BEEF-vdW gives Ti₃Co₄Zn [R3̄m] a calculated band gap Eg of 0.00 eV.
HSE06 gives TaNb₄Mo [Cmmm] (uniaxial strain ε = -2% along [100]) a calculated band gap Eg of 0.00 eV.
r2SCAN+D3(BJ) gives MgPb₂I₆ [C2/m] (uniaxial strain ε = -3% along [010]) a calculated band gap Eg of 2.82 eV.
HSE06 predicts that CsIrTe₂ [R3̄m] (uniaxial [0001] strain of +2.25%, laterally clamped) has a calculated band gap Eg of 1.58 eV.
LDA predicts that stannite Cu₂CdGeSe₄ [I4̄2m] (-3.6% (001) biaxial strain, out-of-plane dimension fixed) (remark: doubtful: the gap is so narrow that the bands may be crossed or inverted) has a calculated band gap Eg of 0.03 eV. In the lab, unstrained Cu2CdGeSe4 (I-42m) shows a band gap of 1.14 eV (powder, external quantum efficiency edge).
rVV10 gives GaBr₂I [P1̄] (under 8 GPa) a calculated band gap Eg of 1.65 eV.
HSE03 predicts that KSrPdAg [Amm2] has a calculated band gap Eg of 0.00 eV.
PBE0 gives Li₂SnGeSe₃S [Cm] ((100) plane strained biaxially by -0.8%) a calculated band gap Eg of 2.91 eV.